{"formula": "Ge7Si5", "sg": "Cm, monoclinic", "xc": "DFT (r2SCAN)", "length of lattice vector a [Å]": 14.62, "b lattice parameter [Å]": 3.924, "cell length c [Å]": 9.380, "β angle of the conventional unit cell [deg]": 106.1}
{"formula": "V3B4 (100) surface", "sg": "Immm, orthorhombic", "case": "7.4 Å film", "xc": "DFT-LDA", "DOS near EF (about ±0.2 eV) [states/eV per atom]": 0.438}
{"formula": "Cd4As2S", "sg": "P3m1, trigonal", "xc": "DFT (PBEsol)", "atomic volume [Å³ per atom]": 28}
{"formula": "BaTaAu4Al4", "sg": "P4mm, tetragonal", "case": "neutral Au on the Al site (site 2 of 3), 30-atom cell", "xc": "vdW-DF-C09", "DOS near EF (about ±0.4 eV) [states/eV per atom]": 0.496}
{"formula": "InLiO (110) surface", "sg": "P4/mmm, tetragonal", "case": "6.4 Å film", "xc": "MACE-MPA-0 (machine-learned potential)", "surface energy per unit area [J m-2]": 0.6}
{"formula": "TlAlBr4", "sg": "C2/m", "case": "sheet, 1 layer", "xc": "vdW-DF-cx", "computed minimum direct band gap [eV]": 3.187}
{"formula": "In2GaAs3 (11-20) surface", "sg": "P3m1, trigonal", "case": "6.4 Å film", "xc": "DFT (PBE)", "conduction band minimum below the vacuum level [eV]": 4.4}
{"formula": "ordered Mg0.2Zn0.8O", "sg": "R3m, rhombohedral", "case": "neutral missing Zn atom (site 4 of 4), 30-atom cell", "xc": "DFT (PBE)", "mean radial displacement of the defect's first coordination shell (positive outward) [Å]": 0.249, "max. displacement of host atoms [Å]": 0.271}
{"formula": "ZrTaTe4", "sg": "P-3m1, trigonal", "case": "Br dopant on a Te site (next to 3 Zr), 6.25% Br", "xc": "DFT-LDA", "DOS near EF (about ±0.4 eV) [states/eV per atom]": 0.497}
{"formula": "alpha-arsenic tritelluride (100) surface", "case": "7.0 Å film", "xc": "HSE06@PBE", "computed minimum direct band gap [eV]": 1.188, "measured": "bulk As2Te3 (alpha, monoclinic, C2/m): band gap = 0.46 eV"}
{"formula": "calcium tungsten oxide", "sg": "I4_1/a, tetragonal", "xc": "DFT (r2SCAN)", "bulk modulus K [GPa]": 85, "measured": "bulk modulus = 78 GPa"}
{"formula": "ordered Sn0.5Si0.5O2", "sg": "C222_1, orthorhombic", "case": "P dopant on an O site (site 1 of 2), 1 in 16", "xc": "DFT (r2SCAN)", "total magnetization of the cell [Bohr magnetons]": 1, "maximum site-projected spin moment [Bohr magnetons]": 0.381}
{"formula": "ordered Cd0.5Zn0.5Te (11-20) surface", "sg": "R3m, rhombohedral", "case": "9.0 Å film", "xc": "DFT (PBEsol)", "ionization potential (IP) [eV]": 5.3}
{"formula": "NaHg2 (10-10) surface", "sg": "P6/mmm, hexagonal", "case": "4.5 Å film", "xc": "PW91", "remark": "doubtful", "DOS near EF (about ±0.2 eV) [states/eV per atom]": 0.300}
{"formula": "TiWC2 (11-20) surface", "sg": "R-3m, rhombohedral", "case": "9.1 Å film", "xc": "DFT (PBE)", "DOS near EF (about ±0.2 eV) [states/eV per atom]": 0.369}
{"formula": "TiSnSe4", "sg": "P-3m1, trigonal", "case": "Sb dopant on a Se site (next to 3 Ti), 1 in 16", "xc": "PBE+D3(BJ)", "length of lattice vector a [Å]": 3.709, "cell length c [Å]": 11.64, "average bond length at the dopant site (3 nearest neighbors) [Å]": 2.866, "lattice volume change on a per-atom basis [%]": -0.335}
{"formula": "Y2CH2", "sg": "P-3m1", "case": "N substituting for C, 1 in 6", "xc": "SCAN", "DOS near EF (about ±0.4 eV) [states/eV per atom]": 0.142}
{"formula": "ScInGa4Al6N12", "sg": "P1, triclinic", "xc": "DFT-LDA", "remark": "doubtful: it includes the strain energy of another functional's geometry", "E_f [eV/atom]": -1.3}
{"formula": "AlBN2", "sg": "P3m1", "case": "(11-20) surface, 7.1 Å film", "xc": "HSE06@PBE", "conduction band minimum below the vacuum level [eV]": 2.2}
{"formula": "ordered W0.5Mo0.5O3", "sg": "Pm, monoclinic", "case": "2D sheet, 1 layer", "xc": "r²SCAN+rVV10", "remark": "doubtful", "ionization potential (IP) [eV]": 9.1}
{"formula": "Ge2SSe", "sg": "Pmc21", "case": "sheet, 1 layer", "xc": "DFT-LDA", "ionization potential (IP) [eV]": 4.9, "measured": "Ge2SSe (alloy, Pnma): ionisation energy = 5.6 eV (XPS)"}
{"formula": "Nb3Ni8", "sg": "C2/m, monoclinic", "xc": "DFT (PBE)", "crystal density [g/cm³]": 8.943, "mean NN distance [Å]": 2.570, "length of lattice vector a [Å]": 8.360, "b lattice parameter [Å]": 3.605, "cell length c [Å]": 9.492, "β angle of the conventional unit cell [deg]": 103.8}
{"formula": "Cu5Au4Zn3", "sg": "P321, trigonal", "xc": "PET-OMAD-S (machine-learned potential)", "bulk modulus K [GPa]": 150}
{"formula": "AgCu2Sn (11-20) surface", "sg": "P-6m2, hexagonal", "case": "6.1 Å film", "xc": "rev-vdW-DF2", "remark": "doubtful: it includes the strain energy of another functional's geometry", "surface energy per unit area [J m-2]": 1.0}